Computed values

Ca5Al6O14 (space group Cmc21) by DFT (r2SCAN) -> high-frequency dielectric constant ε∞ 2.92, lowest zone-center optical phonon frequency 68 cm^-1, maximum phonon frequency ω_max at Γ (with NAC) 945 cm^-1
MgAlO₄B (space group No. 37) by DFT (r2SCAN) -> V/N 11.1 A^3/atom; vs measured: MgAlO4B (Pnma): volume = 8.66 Å³/atom (diffraction)
ReBiO₄ (space group No. 63), (111) facet by DFT (r2SCAN) -> specific surface energy 0.92 J/m2
weberite strontium pyroantimonate by hybrid DFT (HSE06) -> calculated Eg (direct) 3.63 eV
CuNbGe (space group No. 62) by DFT (r2SCAN) -> width of the hyperbolic energy window 0.00 eV, C* 2, CIE L* 77, CIELAB red–green component 0.00, b* 2, smallest principal plasma frequency ħω_p 1.82 eV
delafossite copper scandium oxide (space group No. 166) by a fit to the RPA's screening (on r2SCAN's bands) -> inverse screening length μ 1.37 Å⁻¹
RuZnLaSrO₆ (space group No. 216), (111) facet by DFT (r2SCAN) (remark: perhaps lowered by a distortion) -> specific surface energy 1.16 J/m2
Ni₄MgO₈ (space group No. 44) by r2SCAN+U -> V/N 10.1 A^3/atom
stibnite Sb2S3 (space group Pnma) by HSE06, with r2SCAN's spin-orbit correction -> calculated bandgap of the photodiode absorber 1.76 eV
Ca3TeO6 (space group R-3), temperature: 300 by Boltzmann equation in PET-MAD, on a structure that the potential relaxed and DFT didn't -> mean lattice thermal conductivity κL at 300 K (BTE, machine learning potential) 8.88 W m⁻¹ K⁻¹, lattice contribution to the thermal conductivity at 300 K, maximum over all directions (Boltzmann transport, machine-learnt potential) 9.35 W m⁻¹ K⁻¹, lattice contribution to the thermal conductivity at 300 K, minimized over direction (Boltzmann equation, ML interatomic potential) 7.94 W m⁻¹ K⁻¹, MLIP-based Boltzmann-transport lattice thermal conductivity anisotropy (highest/lowest direction) at 300 K 1.18, MLIP-BTE average κ_lat at 300 K with no isotope scattering 8.97 W m⁻¹ K⁻¹, avg. phonon linewidth/frequency (300 K, BTE, ML potential) 1.32 %
Nb₂InO₆ (space group No. 12) by DFT (r2SCAN) -> root-mean-square Fermi speed ⟨v_F²⟩^(1/2) 1.88 10⁵ m/s, a-axis plasma frequency 1.08 eV, intraband plasma frequency for b-axis polarisation 2.00 eV, intraband plasma frequency for c-axis polarisation 1.46 eV
TiAu₃Te₄ (space group No. 10) by r2SCAN+rVV10 -> V/N 26.2 A^3/atom
CuBaCl₃ (space group No. 14) by perturbation theory (r2SCAN) -> high-frequency dielectric constant used as input to AMSET 3.4
Ga₄GeSb₂Se (space group No. 82) by DFT (r2SCAN) -> shear modulus of elasticity 35 GPa, E 87 GPa
ordered CuGaSe₀.₅S₁.₅ (space group No. 5), temperature: 300 by hybrid DFT (HSE06) -> lattice thermal conductivity along the c axis at 300 K (BTE, HSE06) 8.32 W m⁻¹ K⁻¹
AlGeTe (space group No. 166) by r2SCAN+rVV10 -> pressure derivative of the highest zone-centre vibrational frequency 7.05 cm⁻¹ per GPa, Grüneisen constant of the highest-wavenumber vibration at the Brillouin zone centre 0.50, pressure coefficient of the highest-frequency Raman mode 7.05 cm⁻¹ per GPa, γ_min for Γ-point modes with ω > 50 cm⁻¹ -0.41, bulk modulus B under hydrostatic conditions 29 GPa, maximum zone-center phonon frequency without the nonanalytic correction 405 cm^-1
Ca2NdTaO6 (space group P21), (001) surface by DFT (r2SCAN) -> specific surface energy 1.21 J/m2
BiTeSe (space group No. 12) by r2SCAN+rVV10 -> formation enthalpy -0.28 eV/atom
PdYF₆ (space group No. 2) by r2SCAN+rVV10 -> maximum local magnetic moment 0.62 μ_B, saturation magnetization 0.00 T, FM stabilisation energy against the most favourable competing order -2 meV per magnetic atom
Ca₄SbBr₅ (space group No. 12) by hybrid DFT (HSE06) -> calculated bandgap 2.01 eV
Y₄As₃ (space group No. 166), (011̄5) facet by r2SCAN+rVV10 -> specific surface energy 1.00 J/m2
Li2Ni3AlO6 (space group C2) by r2SCAN+U -> maximum longitudinal piezoelectric strain coefficient 1.4 pC/N, maximum longitudinal piezoelectric stress coefficient 0.38 C m⁻², max. clamped-film piezoelectric constant e31,f 0.39 C m⁻², hydrostatic piezoelectric strain constant 0.4 pC/N, minimum principal piezoelectric strain coefficient for a field along the polar axis -0.98 pC/N, largest shear piezoelectric strain constant 3.0 pC/N
PbPr2Se4 (space group I-42d) by r2SCAN+rVV10 (remark: 4f moments left out) -> net spin moment 0.00 Bohr magnetons per atom
chalcopyrite BeGeAs₂ by PBEsol, with HSE06's band energies -> hole weighted mobility μw (mobility × DOS mass^(3/2)) 200 cm²/Vs, in-plane hole mobility (ab plane of a tetragonal, trigonal or hexagonal crystal) 800 cm²/Vs